monoclinic Cd2Hg2ZnS5 (Cm, no. 8) was studied in Stillinger-Weber (force field), where its mean atomic volume equals 23.9 Å³/atom.

Within rVV10, MoSbBi (I4/mmm) (+1.5% biaxial strain in the (001) plane) is found to have a mean atomic volume of 26.7 Å³/atom.

Within PBEsol, rhombohedral Sn4GeSe5 (R-3m, no. 166) is found to have a mean atomic volume of 25.3 Å³/atom.

monoclinic BaWN3 (C2/m, no. 12) was studied in PBEsol, where its mean atomic volume equals 16.6 Å³/atom.

triclinic BaCaGa (P-1, no. 2) was studied in r²SCAN, where its mean atomic volume equals 36.1 Å³/atom.

monoclinic SeOF2 (P21/m, no. 11) (at 4 GPa) was studied in PBEsol+D3, where its mean atomic volume equals 12.5 Å³/atom. Experimentally, SeOF2 (Pca21) at ambient pressure has a volume of 16.44 Å³/atom (diffraction).

Au2In2SnSb (R3m) was studied in r²SCAN, where its mean atomic volume equals 24.8 Å³/atom.

Within r²SCAN, monoclinic ZnCd3SSeTe2 (Cm, no. 8) is found to have a mean atomic volume of 29.3 Å³/atom.

cubic Ba2AuSb (Fm-3m, no. 225) was studied in r²SCAN, where its mean atomic volume equals 35.3 Å³/atom.

hexagonal HfPtGa (P-6m2, no. 187) was studied in mBEEF, where its mean atomic volume equals 16.4 Å³/atom.

Within optB86b-vdW, rhombohedral ScGaN2 (R-3m, no. 166) (+0.8% uniaxial strain along [11-20]) is found to have a mean atomic volume of 10.5 Å³/atom.

Within PBEsol, monoclinic Cd3HgSb4As2P2 (Cm, no. 8) is found to have a mean atomic volume of 23.5 Å³/atom.

cubic YPt4In (F-43m, no. 216) was studied in r²SCAN, where its mean atomic volume equals 18.2 Å³/atom.

tetragonal PdAl5 (I4/mcm, no. 140) was studied in r2SCAN+SOC, where its mean atomic volume equals 16.8 Å³/atom.

monoclinic Rb2H2Te (C2/c, no. 15) (+0.8% biaxial strain in the (100) plane) was studied in mBEEF, where its mean atomic volume equals 32.1 Å³/atom.

Within MACE-MPA-0 (machine-learned potential), Mn2FeNi (Pmm2) is found to have a mean atomic volume of 10.9 Å³/atom.

Within PBEsol, K2AgF3 (Immm) is found to have a mean atomic volume of 17.1 Å³/atom.

LiAlSe2 (P-4m2) was studied in rVV10, where its mean atomic volume equals 22.9 Å³/atom.

layered LiCoO2 (R-3m, no. 166) (+1.2% uniaxial strain along [1-100]) was studied in r²SCAN, where its mean atomic volume equals 8.0 Å³/atom. In experiments on unstrained LiCoO2 (R-3m), the volume is 8.06 Å³/atom (diffraction).

Within PET-OMat-S (machine-learned potential), tetragonal SrPd2P4 (I4/mmm, no. 139) is found to have a mean atomic volume of 19.7 Å³/atom.

BaMgGe (P4/nmm) was studied in SG4, where its mean atomic volume equals 27.7 Å³/atom. Experiment gives BaMgGe (P4/nmm) a volume of 28.42 Å³/atom (diffraction).

Within r²SCAN, orthorhombic AlIn2N3 (Imm2, no. 44) is found to have a mean atomic volume of 13.7 Å³/atom.

ZnGeO3 (Amm2) (+1% uniaxial strain along [010]) was studied in PBEsol, where its mean atomic volume equals 14.3 Å³/atom.

Within PET-OMAD-S (machine-learned potential), PtGe2 (Pnnm) (+2% biaxial strain in the (001) plane) is found to have a mean atomic volume of 17.7 Å³/atom. Experiment gives unstrained PtGe2 (Pnnm) a volume of 17.39 Å³/atom (diffraction).